According to r2SCAN+D3(BJ), a two-dimensional structure of ScIBr (P2₁/m, #11) (layer count 1) has a cleavage energy of 0.22 J/m2.

At the r2SCAN level, a neutral N vacancy in Hf4SnAsN2 (P-6m2) (32-atom cell, from the pure elements) (remark: doubtful) shows a formation energy of 3.94 eV.

According to BEEF-vdW, a neutral missing Cu atom (V_Cu) in La₂Cu₃Al (P6₃/mmc, #194) (36-atom host supercell) has a density of states within about 0.4 eV of the Fermi level of 0.564 states/eV per atom.

According to r2SCAN, PtNi6 (R-3) has a calculated band gap of 0.00 eV.

According to HISS, Au₃In₄Sb₂ (Immm, #71) (remark: doubtful) has a density of states within about 0.2 eV of the Fermi level of 0.233 states/eV per atom.

According to r2SCAN+rVV10, a Ge-on-Ga substitution (Ge_Ga) in CrIrGa₂ (Fm-3m, #225) (1 out of 16) (remark: doubtful: it includes the strain energy of another functional's geometry) has a substitution energy of 0.91 eV.

At the HSE06 level, a neutral missing Ag atom (V_Ag) (site 3 of 3) in Ag₅Al (Cmmm, #65) (36-atom host supercell) shows a density of states within about 0.4 eV of the Fermi level of 0.260 states/eV per atom.

At the PBEsol level, Li₂BaO₂ (P-3m1, #164) shows a lattice constant a of 3.644 Å, a lattice constant c of 5.877 Å, a density of 4.503 g/cm³, a mean distance to the nearest neighbour of 2.044 Å and a mean distance from Ba to its 6 nearest neighbours of 2.663 Å.

At the HSE06 level, a neutral Se vacancy (site 3 of 3) in a sheet of Hf2Pt2S3Se5 (36-atom cell) (remark: doubtful) shows an ionization potential of 6.09 eV.

According to HSE06, a neutral missing Sr atom (V_Sr) in SrTeO₄ (I4₁/a, #88) (24-atom simulation cell, with respect to the elemental phases) (remark: doubtful: it includes the strain energy of another functional's geometry) has a formation energy of 12.35 eV.

According to PBEsol, Co₂Au₁₀InSn₃ (Cm, #8) has a volume of 17.5 Å³/atom.

According to HSE06, a N-on-O substitution (N_O) (next to 5 Hf and 1 Zr) in Hf₃ZrO (P1, #1) (1 out of 6) has a density of states within about 0.4 eV of the Fermi level of 0.410 states/eV per atom.

At the MACE-MPA-0 (machine-learned potential) level, a Sn-on-Ge substitution (Sn_Ge) in CaPtGe (P31m, #157) (1 out of 9) shows a substitution energy of -0.17 eV.

At the r2SCAN+D3(BJ)-ATM level, neutral antisite Ge on the Be sublattice (Ge_Be) in BeHgGeSe₄ (I-4, #82) (35-atom host supercell) shows a calculated widest gap near the Fermi level of 0.672 eV and a calculated gap between filled and empty levels of 0.468 eV.

At the PET-OMat-S (machine-learned potential) level, CuHg₂AlTe₄ (Pmn2₁, #31) shows a formation energy of -0.25 eV/atom.

At the vdW-DF-C09 level, Ni₃Al₈ (C2/m, #12) shows a density of states within about 0.4 eV of the Fermi level of 0.485 states/eV per atom.

At the r2SCAN+D3(BJ)-ATM level, LaSc3Al8 (P3m1) shows a density of states within about 0.4 eV of the Fermi level of 0.532 states/eV per atom.

According to r2SCAN, a neutral missing H atom (V_H) in SrHOI (C2/m, #12) (32-atom simulation cell, with respect to the elemental phases) (remark: doubtful: it includes the strain energy of another functional's geometry) has a formation energy of 2.95 eV.

According to HISS, the (010) ordered In₀.₅Ga₀.₅BAs₂ surface (P1, #1) (film 7.4 angstroms in thickness) has a calculated band gap of 1.33 eV.

At the r2SCAN+rVV10+SOC level, the (010) GaAl₂N₃ surface (Cc, #9) (film 4.7 angstroms in thickness) shows a calculated smallest direct gap of 1.964 eV. Experiment gives GaAl2N3 (alloy, P63mc) a band gap of 4.87 eV (film, optical transmittance and reflectance).

According to rVV10, In3GaTe2Se2 (Pm) has a bulk modulus of 25 GPa.

According to r2SCAN, a (101) film of Ti3TaMn2 (about 11 Å thick (on the ordered crystal's own axes), with Cr for the outermost Mn) has a magnetic moment of 0.20 μB/atom.

According to HSE06, the (010) surface of GaAl3N2P2 (Cm) (6.9 Å film) has an ionization potential of 5.71 eV.

According to GAM, Hf₂ZrSn₂S₁₀ (Cm, #8) has a calculated smallest direct gap of 1.171 eV.

At the PBEsol level, the (110) Ta₂NbWC₄ surface (P4mm, #99) (film 4.4 angstroms in thickness) shows a density of states within about 0.2 eV of the Fermi level of 0.413 states/eV per atom.

At the PBEsol level, Sc₃GeTe₂ (Fddd, #70) shows an elastic Debye temperature of 328.2 K.

At the HSE12s level, the (100) surface of Zr6PdIn (I4/mmm) (4.4 Å film) shows a calculated band gap of 0.00 eV.

According to PBEsol, the (110) ordered Hf₂.₅Zr₀.₅Co₂ surface (P4/mmm, #123) (film 8.9 angstroms in thickness) has a density of states within about 0.2 eV of the Fermi level of 0.849 states/eV per atom and a largest spin moment on one atom of 0.000 μB.

At the HSE06 level, neutral Cu at an interstitial site (Cuᵢ) in AgIn₅S₄Se₄ (P-42m, #111) (28-atom simulation cell, with respect to the elemental phases) (remark: doubtful: it includes the strain energy of another functional's geometry) shows a formation energy of 0.53 eV.

According to r2SCAN, Ge₆TeSe₅ (Cm, #8) has a shortest distance between two atoms of 2.601 Å.

At the HSE06 level, Ba₂MgAgAl₄ (C2/m, #12) shows a volume of 28.6 Å³/atom.

According to LDA, the (100) FePd₂Cu surface (I4/mmm, #139) (film 9.7 angstroms in thickness) has a magnetic moment of 0.95 μB/atom.